ZnSiAsP (I2$_{1}$2$_{1}$2$_{1}$, No. 24), 1/1 superlattice
functional: r2SCAN
volume per atom: 20.1 Å3/atom

Rb4ZnCdPbSn (Cm)
functional: PBEsol
volume per atom: 39.7 Å3/atom

AuInGeSe2S2 (P-4), 2 + 2 superlattice
functional: PBEsol
volume per atom: 23.6 Å3/atom

LaZrCo2Ge2 (P-3m1)
functional: MACE-MPA-0 (machine-learned potential)
volume per atom: 18.6 Å3/atom

D023 ZrAl$_{3}$ (I4/mmm, No. 139)
functional: PBEsol
volume per atom: 17.1 Å3/atom
observed: volume = 17.28 Å³/atom (diffraction)

CsBiS2 (R3m)
functional: PET-OMAD-S (machine-learned potential)
volume per atom: 29.6 Å3/atom

Sc6HfZr (P-1), 2 + 2 superlattice
functional: PBEsol
volume per atom: 23.1 Å3/atom

TaIr$_{3}$ (P6$_{3}$/mmc, No. 194)
functional: PBEsol
volume per atom: 14.7 Å3/atom
observed: TaIr3 (Pm-3m): volume = 14.67 Å³/atom (diffraction)

ScCu2Ag3 (Imm2)
functional: r2SCAN
volume per atom: 16.2 Å3/atom

AuIn (Pnma, No. 62)
functional: PBEsol
volume per atom: 20.7 Å3/atom

Eu$_{2}$Ir$_{3}$Pt (R$\bar{3}$m, No. 166)
functional: SevenNet-0 (machine-learned potential)
volume per atom: 19.1 Å3/atom

rocksalt KBr (Fm$\bar{3}$m, No. 225)
functional: PBEsol
volume per atom: 35.2 Å3/atom
observed: volume = 35.94 Å³/atom (diffraction)

2H-CuAlO2 (P63/mmc)
functional: r2SCAN
volume per atom: 9.9 Å3/atom
observed: volume = 9.99 Å³/atom (diffraction)

U$_{2}$BiSbTe$_{2}$ (P$\bar{4}$m2, No. 115), 1/1 superlattice
functional: PBEsol
volume per atom: 27.4 Å3/atom

Pd$_{2}$Pb$_{2}$SeS (P2$_{1}$, No. 4), 4/4 superlattice
functional: MACE-MPA-0 (machine-learned potential)
volume per atom: 22.3 Å3/atom

Ti (Im$\bar{3}$m, No. 229)
functional: PBEsol
volume per atom: 16.5 Å3/atom
observed: volume = 17.68 Å³/atom (298 K, diffraction)